{"compound": "Ti₃Cu₄", "space_group": "I4/mmm, no. 139", "system": "under biaxial strain of +2.4% in the (001) plane", "method": "PBEsol+SOC", "near-Fermi-level density of states (DOS, window half-width ≈ 0.2 eV) [states/eV per atom]": 0.541, "largest single-site spin moment (m_max) [μB]": 0.259, "maximum on-site orbital magnetic moment (absolute value) [μB]": 0.003, "measured": "unstrained Ti3Cu4 (I4/mmm): ordered moment 0.17 μB (single crystal, for Ti, 5 K, single-crystal neutron diffraction)"}